At the DFT (PBE) level, 3C-SiC (+3% shear strain between [001] and [110]) (remark: without LO-TO splitting) shows a highest zone-center phonon of 793 cm-1. In experiments on unstrained SiC (3C (zinc blende), F-43m), the highest zone-centre phonon is 797.5 cm⁻¹ (292 K, FTIR reflectance).
According to EAM (force field), TaMo₅ (P2/m) (remark: without LO-TO splitting) has a highest zone-center phonon of 274 cm-1.